When GdYTe2 (space group P-6m2, hexagonal) (under biaxial strain of -1.2% in the (11-20) plane) is calculated with DFT-PBEsol, the unit-cell edge length a is 4.035 Å, the lattice parameter c is 7.960 Å, the density ρ is 7.332 g cm⁻³, the average nearest-neighbor distance is 3.062 Å, the shortest Te nearest-neighbour distance is 3.055 Å and the distance from Te to its farthest first-shell neighbor is 3.091 Å.
When TaAl (space group P4/mmm, tetragonal) is calculated with DFT-PBEsol, the average volume per atom is 16.3 Å³/atom.
We ran PET-OMat-S (machine-learned potential) on MgMnTe2 (space group P-3m1, trigonal) (remark: not the ground state) and found that its polycrystalline shear modulus in the Voigt-Reuss-Hill approximation is 20.22 GPa, its VRH-averaged elastic modulus E is 53.07 GPa, its Poisson's ratio (Hill) is 0.312, its aggregate compressional wave velocity VP is 3.710 km s⁻¹, its polycrystalline shear wave velocity is 1.938 km s⁻¹ and its Debye temperature from elastic constants is 218.5 K.
When AgCu3O2 (space group Cmce, orthorhombic) (under biaxial strain of +2% in the (001) plane) is calculated with DFT-PBE, the effective mass of electrons is 1.91 m₀.
When WSSe (space group P3m1, trigonal) is calculated with PBE+D3(BJ) (remark: doubtful), the effective mass of electrons is 0.44 m₀.
We ran DFT-PBEsol on GeSiS4 (space group I-4) and found that its computed smallest valence-to-conduction band gap at the same k-point is 2.572 eV.
We ran DFT (LDA) on GeF2 (space group P212121) (-4.5% biaxial strain in the (100) plane) and found that its effective mass of electrons is 0.96 m₀.
When Cr2WMoN4 (space group P3m1) (-3.6% biaxial strain in the (0001) plane, other dimensions held) is calculated with DFT-PBEsol (remark: doubtful), the density of states N(E) averaged over approximately EF ± 0.4 eV is 0.519 states/eV per atom, the total energy per atom referenced to zero strain is 69.26 meV per atom and the mean in-plane stress σ∥ (positive = tensile) is -37.17 GPa.
We ran PBE+D3(BJ) on ScHS2 (space group Cmc21, orthorhombic) and found that its unit-cell edge length a is 3.719 Å, its unit cell dimension b is 15.98 Å, its lattice parameter c is 5.085 Å, its density ρ is 2.420 g cm⁻³, its average nearest-neighbor distance is 1.948 Å and its shortest S nearest-neighbour distance is 1.366 Å.
We ran DFT-PBE on ScGaZnO4 (space group R3m, rhombohedral) (keeping the InGaZnO4 lattice) and found that its computed smallest valence-to-conduction band gap at the same k-point is 2.395 eV.
When SrSnTi2O6 (space group I-42m) is calculated with DFT-PBE, the formation energy is -2.67 eV per atom.
We ran DFT-PBEsol on HfN (space group P63/mmc, hexagonal) (starting from the NiAs-type structure) and found that its average volume per atom is 11.8 Å³/atom. As measured, HfN (Fm-3m) has a volume of 11.53 Å³/atom (diffraction).